Computed values

[DFT-r2SCAN] Fe3Sn2 in R-3m, [0001] axis strained uniaxially by +2%: density of states within about 0.2 eV of the Fermi energy = 0.523 states/eV per atom, spin polarization near the Fermi level = -22.15 %, largest atomic spin magnetic moment = 2.496 μB; vs experiment: unstrained Fe3Sn2 (R-3m): ordered moment 2.1 μB (single crystal, for Fe, 5 K, saturation magnetization per Fe)
[WC] Pt3In in I4/mmm, +2.4% uniaxial strain along [110]: density of states within about 0.2 eV of the Fermi energy = 0.895 states/eV per atom, Fermi-surface average of v_F = 3.230 10⁵ m/s
[DFT-PBEsol] Ta3Ru4Cu in Pmmm, [001] axis strained uniaxially by -1%: density of states within about 0.2 eV of the Fermi energy = 0.364 states/eV per atom, energy relative to the unstrained structure = 0.959 meV per atom, uniaxial stress (+ tensile, − compressive) = -1.965 GPa
[DFT-HSE06] Ta5WCo4 in P4/mmm (remark: doubtful: a missing or small moment may come from starting with too little spin, or none): density of states within about 0.2 eV of the Fermi energy = 0.748 states/eV per atom
[PBEsol+SOC] FePb in P6/mmm, FM configuration: density of states within about 0.2 eV of the Fermi energy = 0.809 states/eV per atom, largest atomic spin magnetic moment = 2.280 μB, maximum absolute local orbital moment = 0.087 μB
[LDA (VWN)] CoAl2 in Fm-3m: density of states within about 0.2 eV of the Fermi energy = 0.620 states/eV per atom, Fermi-surface average of v_F = 5.724 10⁵ m/s
[DFT-PBEsol] Sr2CoGe in R3m, [0001] axis strained uniaxially by -2%: density of states within about 0.2 eV of the Fermi energy = 1.044 states/eV per atom
[DFT-PBEsol] W5MoNi2 in P-4m2: density of states within about 0.2 eV of the Fermi energy = 1.034 states/eV per atom
[DFT-PBEsol] Ti4NiAg in P4/mmm: density of states within about 0.2 eV of the Fermi energy = 0.685 states/eV per atom, G_Hill = 58.14 GPa, Young's modulus E in the Hill approximation = 153.0 GPa, C11 = 229.5 GPa, C12 = 71.41 GPa, C13 = 119.3 GPa
[DFT (LDA)] Hf4AuHgC2 in P-6m2: density of states within about 0.2 eV of the Fermi energy = 0.528 states/eV per atom
[DFT-PBEsol] Au3CuInBi in P3m1, on the lattice of Ni3CuInBi: density of states within about 0.2 eV of the Fermi energy = 0.263 states/eV per atom
[DFT-PBEsol] La4CoBi2 in Cmmm: density of states within about 0.2 eV of the Fermi energy = 0.761 states/eV per atom, G_Hill = 22.74 GPa, Young's modulus E in the Hill approximation = 59.33 GPa, energy relative to the I4/mmm phase = 37.62 meV per atom, ν (Hill average) = 0.304, isotropic aggregate V_P = 3.114 km/s
[optPBE-vdW] LaPd2Al2 in P4/nmm, +1% isotropic strain within the (001) plane: density of states within about 0.2 eV of the Fermi energy = 0.680 states/eV per atom, energy relative to the unstrained structure = 0.549 meV per atom, average in-plane stress (σ_xx + σ_yy)/2 (tensile > 0) = 0.697 GPa
[DFT (LDA)] SrNbF6 in Fm-3m, -3.6% uniaxial strain along [110]: density of states within about 0.2 eV of the Fermi energy = 1.634 states/eV per atom, energy relative to the unstrained structure = 1.367 meV per atom, uniaxial stress (+ tensile, − compressive) = -0.612 GPa
[DFT-PBEsol] La2BiO2 in I4/mmm: density of states within about 0.2 eV of the Fermi energy = 0.157 states/eV per atom
[DFT-r2SCAN] Y2Os2CGe2 in C2/m, lattice fixed to that of Y2Fe2CGe2: density of states within about 0.2 eV of the Fermi energy = 0.410 states/eV per atom
[PBEsol+SOC] Ru in Pm-3n: density of states within about 0.2 eV of the Fermi energy = 1.363 states/eV per atom
[TPSS] Rb2TlGaCl6 in P4/mmm: density of states within about 0.2 eV of the Fermi energy = 0.166 states/eV per atom
[r2SCAN+rVV10] NbW2Te6 in Cm: density of states within about 0.2 eV of the Fermi energy = 0.453 states/eV per atom
[WC] In4NPBi2 in P3m1: density of states within about 0.2 eV of the Fermi energy = 0.404 states/eV per atom
[DFT-PBEsol] Zr2Ti4GeAs2 in Amm2, at a pressure of 3 GPa: density of states within about 0.2 eV of the Fermi energy = 0.580 states/eV per atom
[DFT-PBEsol] Ru2NiSnSi2 in P4/mmm, lattice fixed to that of Ru2NiGeSi2: density of states within about 0.2 eV of the Fermi energy = 0.380 states/eV per atom, ν (Hill average) = 0.363, isotropic aggregate V_P = 6.608 km/s, polycrystalline transverse sound velocity = 3.064 km/s, θ_D^el = 445.1 K
[HSE12+SOC] Sc5PdAl4 in P4/mmm, lattice fixed to that of Sc5PdGa4 (remark: doubtful): density of states within about 0.2 eV of the Fermi energy = 0.249 states/eV per atom
[DFT-PBEsol] TaNb2N3 in Immm, at 6 GPa: density of states within about 0.2 eV of the Fermi energy = 0.432 states/eV per atom
[DFT-r2SCAN] NbMo5 in Cmmm: density of states within about 0.2 eV of the Fermi energy = 0.500 states/eV per atom, G_Hill = 113.0 GPa, Young's modulus E in the Hill approximation = 295.5 GPa, ν (Hill average) = 0.307, isotropic aggregate V_P = 6.399 km/s, polycrystalline transverse sound velocity = 3.376 km/s
[DFT-PBEsol] RhZn2Ga in P21/m, +1% isotropic strain within the (001) plane: density of states within about 0.2 eV of the Fermi energy = 0.387 states/eV per atom, energy relative to the unstrained structure = 1.877 meV per atom, average in-plane stress (σ_xx + σ_yy)/2 (tensile > 0) = 2.426 GPa
[DFT-r2SCAN] MoCo2Pt in P4/mmm: density of states within about 0.2 eV of the Fermi energy = 0.884 states/eV per atom, Fermi-surface average of v_F = 3.223 10⁵ m/s, spin polarization near the Fermi level = 48.10 %, G_Hill = 112.7 GPa, Young's modulus E in the Hill approximation = 290.6 GPa, C11 = 383.7 GPa
[DFT-HSE06] Mo2IrCu2Pt3 in Pmm2: density of states within about 0.2 eV of the Fermi energy = 0.637 states/eV per atom
[OFR2] LaPt3Ge in P4mm: density of states within about 0.2 eV of the Fermi energy = 0.567 states/eV per atom
[LAK] MgZrPd2 in Fm-3m: density of states within about 0.2 eV of the Fermi energy = 0.635 states/eV per atom, Fermi-surface average of v_F = 5.321 10⁵ m/s
[DFT-r2SCAN] Co2Pt2Fe in Imm2: density of states within about 0.2 eV of the Fermi energy = 0.701 states/eV per atom, spin polarization near the Fermi level = -59.28 %, largest atomic spin magnetic moment = 3.077 μB
[HSE03] CoRuCuAl2 in P4mm, +5.4% shear strain between [001] and [100]: density of states within about 0.2 eV of the Fermi energy = 0.537 states/eV per atom